With the study of doping limits (r²SCAN, against HSE06's band edges), we obtain for monoclinic Sc2O2(TeO3) [P21/c] an E_CBM − E_pin for n-type doping of 1.32 eV and an EF − EV at the p-type doping limit of 2.17 eV. Calculations on the (110) ε-Ti2N surface [P42/mnm] with r²SCAN yield a WF of 3.60 eV. With r²SCAN, we obtain for NaNbO2 [P63/mmc] a high-frequency dielectric constant ε∞ used in the polaron model of 7.78, a static dielectric constant ε0 in the Fröhlich polaron model of 10.7 and a ⟨ħω_LO⟩ of 61 meV. Calculations on the (210) tetragonal Sc4Mn4Si7 surface [I4/mmm] with r²SCAN yield a surface energy of 1.94 J m-2. With r²SCAN, we obtain for the (131) surface of SrPdGa3 [Cmcm] a surface energy of 0.98 J m-2. With r²SCAN, we obtain for the (31-1) monoclinic BaMg6Si2 surface [C2/m] a surface energy of 0.68 J m-2. With r²SCAN, we obtain for B33 HfPt [Cmcm] an E_form of -1.22 eV atom⁻¹. Measurements on HfPt (Cmcm) find a formation enthalpy of -226 kJ/mol (experimental value quoted from Gachon et al.). Calculations on cubic FeIr3 [Pm-3m] (transition: Néel) with r²SCAN yield a magnetic disordering energy of 61 meV per spin, a local magnetic moment size in the magnetically disordered state relative to the ordered state of 100 % and a change in pressure from ordered to disordered local moments of 0.4 GPa. With r²SCAN+rVV10, we obtain for 2H-GaAs a volume per atom of 22.5 Å³ per atom. In the lab, GaAs (F-43m) shows a volume of 22.59 Å³/atom (diffraction). Calculations on trigonal Ni3Cu2Al [P-3m1] with r²SCAN yield a G of 82 GPa and an elastic modulus of 214 GPa. With r²SCAN+D4, we obtain for trigonal ZnAl2 [P-3m1] a density ρ of 4.31 g/cm^3, an E_hull (compound itself excluded from the hull) of 25 meV per atom and an electronic density of states at the Fermi level N(EF) of 0.33 per eV per atom. Calculations on triclinic Mg2B2O5 with an optimally tuned hybrid (PBE-based) yield a calculated direct–fundamental bandgap difference (optimally tuned hybrid functional) of 0.09 eV, a tuned short-range Hartree–Fock exchange fraction of 37.8 % and a spatial spread of the Wannier orbital on which the hybrid functional is tuned of 0.88 Å². Calculations on the (001) inverse spinel NiGa2O4 surface [Imma] with r²SCAN yield a surface energy of 1.59 J m-2. With r²SCAN+rVV10, we obtain for the (001) monoclinic ordered CuInSe0.5S1.5 surface [C2] a surface energy of 0.65 J m-2. With r²SCAN, we obtain for hexagonal KGaGe [P63/mmc] an optical dielectric constant calculated with r2SCAN of 17.34. With r²SCAN+rVV10, we obtain for the (110) monoclinic Ag16Zn8Sn7MoTe8S24 surface [Cm] a surface energy of 0.56 J m-2. Calculations on MnFe3Ga2 [C2/c] with r²SCAN yield a highest magnetic moment on any atom of 3.12 Bohr magnetons, a magnetization of 1.54 T, an absolute DOS spin polarization at EF of 11 % and an E(lowest non-FM order) − E(FM) of 74 meV per magnetic atom. With HSE06, we obtain for orthorhombic Tl2SnO3 [Pnma] an E_form of -1.11 eV atom⁻¹. With r²SCAN+U, we obtain for CdNi2TeO6 [R3] a total magnetic moment per atom of 0.00 μ_B/atom. Calculations on the (0001) trigonal ZrP2O6F2 surface [P-3m1] with r²SCAN yield a surface energy of 0.04 J m-2. Calculations on the (100) surface of Hf4NbN5 [I4/m] with r²SCAN yield a surface energy of 2.09 J m-2. With r²SCAN, we obtain for Zr8Si [I4/mmm] a G of 37 GPa and an elastic modulus of 99 GPa. Calculations on monoclinic Th(SeO3)(SeO4) [P21/c] with r²SCAN yield a compression modulus of 69 GPa. With r²SCAN+rVV10, we obtain for a neutral Se vacancy in Bi2In2Se5 [P3m1] (Se-rich) a formation enthalpy of 1.84 eV. Calculations on a B interstitial in cubic Ti4C3N [Pm-3m] with r²SCAN yield a B binding energy (one added atom) of -2.69 eV, a relaxation volume Ω_rel of an interstitial boron atom of 8.0 Å³ and a net cell magnetic moment change ΔM for one added B atom of 0.00 Bohr magnetons. With G₀W₀@r²SCAN (with r²SCAN's spin-orbit coupling added), we obtain for rocksalt-derived Mg2NbN3 [C2/m] a calculated G0W0+SOC direct band gap of 2.20 eV and a calculated offset of the smallest direct gap above the band gap in G0W0 with SOC of 0.38 eV. With r²SCAN, we obtain for triclinic Lu17PtAl6O36 [P1] a volume per atom of 12.3 Å³ per atom. With r²SCAN+D4, we obtain for orthorhombic NbTe3 [Cmcm] an energy per unit area required to peel a layer from the bulk of 24.1 meV Å⁻² and an exfoliation energy excluding the vdW contribution of 9.81 meV Å⁻². With r²SCAN+rVV10, we obtain for orthorhombic BaHgSnS4 [Ama2] an E_form of -1.04 eV atom⁻¹. With PBEsol, we obtain for the (111) orthorhombic Mg3RhSn surface [Cmcm] a WF of 3.67 eV. With HSE06, we obtain for monoclinic Cs12SrHg11Sb12Se36 [Cm] a total magnetic moment per atom of 0.00 μ_B/atom. With RPBE, we obtain for the (010) orthorhombic ordered W0.5Mo0.5 surface [Cmmm] (remark: on (010), next to Mo and W, at a higher saddle than the lowest, with the bond at 1.19 Å) an ETS for N2 dissociation in RPBE of -0.11 eV.